Computed values

TASK run on Sc₃Rh₄Ga [R-3m] finished: density of states within about 0.4 eV of the Fermi energy = 0.303 states/eV per atom
r²SCAN run on W₂TiMoS₈ [Pmm2], phosphorus dopant on a sulfur site (P_S) (next to 2 Mo and 1 W), 1 out of 32 finished: density of states within about 0.4 eV of the Fermi energy = 0.312 states/eV per atom
GGA-PBEsol run on Co₂Al₃ [I4/mmm] (remark: without LO-TO splitting) finished: maximum zone-center phonon frequency (no LO-TO splitting) = 418 1/cm
DFT-LDA run on Ca₃Mg₄ [P6₃/m] finished: calculated E_gap = 0.0 eV
GGA-PBEsol run on rock-salt AlN, palladium dopant on an aluminum site (Pd_Al), 1 out of 27 finished: ΔE_sub = 6.1 eV
GGA-PBEsol run on SrRuP [P4/nmm], (100) surface, 10.0 Å film finished: density of states within about 0.2 eV of the Fermi energy = 0.800 states/eV per atom
HSE run on Pt₂AgGa₂ [P4/mbm], (100) surface, 11.1 Å thin film finished: density of states within about 0.2 eV of the Fermi energy = 0.258 states/eV per atom
DFT-LDA run on Hf₆C₃N₂O [C2/m], (100) surface, 13.7 Å thin film finished: work function Φ = 3.0 eV
HSE run on InSnI3 [R-3], neutral Sn vacancy, 30-atom cell, from the pure elements (remark: doubtful: it includes the strain energy of another functional's geometry) finished: formation energy = 0.6 eV
r²SCAN run on CaPdIn [P31m], neutral interstitial nitrogen atom (Nᵢ), 27-atom host supercell finished: maximum displacement of a host atom from its unrelaxed position = 0.326 Å
r²SCAN run on CrIrGa₂ [Fm-3m], (110) surface, 6.4 Å thin film finished: work function Φ = 4.8 eV
r²SCAN run on Rh₂CuAl [Fm-3m], (110) surface, 8.3 Å thin film finished: work function Φ = 4.9 eV
PET-OMat-S (machine-learned potential) run on Ta₃InB₂ [P6₃/mmc], neutral indium vacancy (V_In), supercell size: 36 atoms, reference: pure elements finished: formation energy = 2.3 eV
GGA-PBEsol run on Yb₄Bi₃ [I-43d], neutral ytterbium on the bismuth site (Yb_Bi), 28-atom host supercell finished: mean outward NN displacement Δr around the defect = 0.210 Å, maximum displacement of a host atom from its unrelaxed position = 0.243 Å
SevenNet-0 (machine-learned potential) run on HfTi3C2N2 [R-3m], neutral O interstitial, 32-atom cell, from the pure elements finished: formation energy = 0.0 eV
r²SCAN+D3(BJ)-ATM run on Ca₂Ru₂O₇ [Imma], neutral ruthenium vacancy (V_Ru) (site 1 of 2), 44-atom host supercell finished: density of states within about 0.4 eV of the Fermi energy = 0.332 states/eV per atom, spin polarisation near the Fermi level = 40.46 %, total spin magnetic moment of the cell = 8.005 Bohr magnetons, highest spin moment of any atom = 1.690 Bohr magnetons
HSE run on anatase TiO2 [I41/amd], (101) surface, 3.5 Å film finished: IP = 8.9 eV [observed: ionisation energy = 8.07 eV ((101) face, photoelectron spectroscopy)]
r²SCAN+D3(BJ)-ATM run on AuAg14Zn [Amm2], neutral Zn-on-Ag antisite (site 1 of 7), 32-atom cell finished: density of states within about 0.4 eV of the Fermi energy = 0.248 states/eV per atom
r²SCAN run on Cs₂PdS₂ [Cmc2₁], (100) surface, 7.4 Å thin film finished: IP = 2.7 eV
r²SCAN+D3(BJ) run on ScIn₂AlN₄ [I-4], (100) surface, 4.8 Å thin film finished: E_surf = 2.4 J/m2
HISS run on Nb₃Se₁₂I [P4/mnc] finished: average volume per atom = 29 Å^3/atom [observed: volume = 26.91 Å³/atom (diffraction)]
GGA-PBEsol run on ZnMoO₄ [P2/c], manganese dopant on a molybdenum site (Mn_Mo), 1 out of 4 finished: ΔE_sub = 3.8 eV
HSE run on Y₂NiAl₄Si₂ [I4/mmm], (001) surface, 9.5 Å thin film finished: density of states within about 0.2 eV of the Fermi energy = 0.538 states/eV per atom
DFT-LDA run on Sr₂Au₄AgSn₃ [P-4m2], neutral gold vacancy (V_Au) (site 2 of 3), supercell size: 30 atoms, reference: pure elements (remark: doubtful: it includes the strain energy of another functional's geometry) finished: formation energy = 1.0 eV